First-principles data

With vdW-DF-cx, we obtain for InScH2F2 (R3m, #160) a hole effective mass (harmonic mean over directions) of 0.642 m₀.

With PET-MAD-S 1.6 (machine-learned potential), we obtain for a 2D slab of Sn2HfTe3S2Se (+0.5% biaxial strain in its plane) a strain energy of 0.458 meV/atom and a mean in-plane stress (σxx + σyy)/2 (negative in compression) of 0.330 N/m.

With DFT (PBEsol), we obtain for ordered Sc0.6Al0.4N (C2/m, #12) (-3% biaxial strain in the (100) plane) a strain energy of 30.33 meV/atom and a ⟨σ∥⟩ (tension positive) of -16.48 GPa.

With MACE-MPA-0 (machine-learned potential), we obtain for TiNbO4 (P21/c, #14) a Hill shear modulus of 72.22 GPa, a VRH Young's modulus of 192.4 GPa, an energy relative to the P4/mmm phase of -179.9 meV/atom, a νH of 0.332, a longitudinal acoustic velocity (polycrystalline average) of 7.657 km/s and a transverse sound velocity vt of the polycrystalline aggregate of 3.838 km/s.

Calculations on ScInO3 (R3c, #161) with r2SCAN meta-GGA (remark: without LO-TO splitting) yield a top zone-centre optical mode of 637 cm-1.

With WC, we obtain for rhombohedral Sb (remark: without LO-TO splitting) a top zone-centre optical mode of 136 cm-1. When it is measured, the highest zone-centre phonon is 150.8 cm⁻¹ (single crystal, 290 K, femtosecond pump-probe reflectivity).

With HSE06@PBE, we obtain for a sheet of Sb2Te3 (-1% biaxial strain in its plane) a conduction band minimum below the vacuum level of 3.71 eV.

With MACE-MPA-0 (machine-learned potential), we obtain for NdCsTe2 (R-3m, #166) an average volume per atom of 42.9 Å^3/atom. Experiment gives it a volume of 40.78 Å³/atom (diffraction).

With r2SCAN meta-GGA, we obtain for ordered Hf0.5Ti2.5WC4 (C2/m, #12) a lattice parameter a of 20.33 angstrom, a cell parameter along the b axis of 3.090 angstrom, a c lattice constant of 5.351 angstrom, a density ρ of 8.745 g/cm³, a mean NN distance of 2.168 angstrom and an angle between the a and c axes of the conventional cell of 95.04 °.

With DFT (PBEsol), we obtain for NbV2TiO8 (Pm, #6) (-1.5% uniaxial strain along [001]) an average volume per atom of 16.4 Å^3/atom.

With PET-OMat-S (machine-learned potential), we obtain for IrCo (P63/mmc) (remark: not the ground state) an average volume per atom of 12.9 Å^3/atom.

With DFT (PBE), we obtain for Ga2InYO6 (Cm, #8) a lattice parameter a of 12.39 angstrom, a cell parameter along the b axis of 3.379 angstrom, a c lattice constant of 6.148 angstrom, a density ρ of 5.705 g/cm³, a mean NN distance of 1.969 angstrom and an angle between the a and c axes of the conventional cell of 96.95 °.

With DFT (PBE), we obtain for rhombohedral BiAgSe2 (+1.2% biaxial strain in the (11-20) plane) an average volume per atom of 25.6 Å^3/atom. Measurements on unstrained BiAgSe2 (R-3m) find a volume of 24.77 Å³/atom (diffraction).

Calculations on ordered W0.5Mo0.5SeTe (P-6m2, #187) (+1% biaxial strain in the (0001) plane, other dimensions held) with r2SCAN+D3(BJ) yield a mean NN distance of 2.635 angstrom, a shortest W nearest-neighbour distance of 2.708 angstrom and a maximum distance from W to its first-shell neighbors of 2.708 angstrom.

With DFT (PBEsol), we obtain for InNaO2 (R-3m, #166) an average electron effective mass of 0.27 m₀.

With PET-OMat-S (machine-learned potential), we obtain for a sheet of MoSSe (-3% biaxial strain in its plane) (remark: without LO-TO splitting) a top zone-centre optical mode of 425 cm-1.

With DFT (PBEsol), we obtain for ordered In0.5Ga0.5Sb (P3m1, #156) a bulk modulus K of 46 GPa.

Calculations on ordered W0.5Mo0.5Se2 (P-3m1, #164) with vdW-DF-C09 (remark: doubtful: it includes the strain energy of another functional's geometry) yield an E_form of -0.59 eV atom⁻¹.

With PBE+D3(BJ), we obtain for SnSSe (P3m1, #156) (on the lattice of GeSSe) a Hill shear modulus of 33.13 GPa, a VRH Young's modulus of 86.33 GPa, an elastic stiffness constant C12 of 63.56 GPa, an elastic stiffness constant C13 of 34.79 GPa and an elastic stiffness constant C33 of 83.34 GPa.

Calculations on LuCoMnO4 (R3m) with PET-OMat-S (machine-learned potential) yield a lowest optical-branch frequency at the BZ center (negative for an imaginary mode) of 89.37 cm-1.

With HSE06@PBE, we obtain for ordered Ga0.75Al0.25P0.75As0.25 (Cm, #8) (+3% biaxial strain in the (001) plane) a theoretical minimum direct band gap of 1.673 eV.

With PET-MAD-S 1.6+D3(BJ) (machine-learned potential), we obtain for ordered HgSe0.75S0.25 (P-43m, #215) (+2.4% biaxial strain in the (001) plane, other dimensions held) a strain energy of 10.11 meV/atom and a ⟨σ∥⟩ (tension positive) of 2.257 GPa.

Calculations on VInC2 (P3m1, #156) with DFT (PBE) (remark: doubtful) yield a density of states N(E) averaged over approximately EF ± 0.2 eV of 0.325 states/eV per atom.

Calculations on RuSr2O2S2 (I4/mmm, #139) (-0.75% biaxial strain in the (110) plane) with DFT (PBEsol) yield an average volume per atom of 16.8 Å^3/atom.

With HSE06 hybrid DFT, we obtain for ordered Sc0.75In0.125Al0.125N (P-42m, #111) a theoretical band-gap energy of 3.46 eV.

Calculations on MoSiC2 (P3m1) (+4.5% biaxial strain in the (11-20) plane) with DFT (PBEsol) yield a theoretical band-gap energy of 0.00 eV.

With GW (G₀W₀@PBEsol), we obtain for AlGa2P3 (I-4m2, #119) a theoretical band-gap energy of 2.17 eV.

Calculations on AlCoBa2F9 (P21, #4) with r2SCAN meta-GGA yield a magnetic moment of 0.23 μB/atom.

Calculations on Ge3C (Pmn21, #31) with GFN1-xTB (tight binding) yield an average volume per atom of 18.1 Å^3/atom.

With DFT (PBEsol), we obtain for MoTiSi (P-62m, #189) an average volume per atom of 14.7 Å^3/atom.

With rev-vdW-DF2, we obtain for PtRu3 (Pm-3m, #221) a bulk modulus K of 316 GPa.

Calculations on B2NSb (P-6m2) with rVV10 yield an average volume per atom of 16.3 Å^3/atom.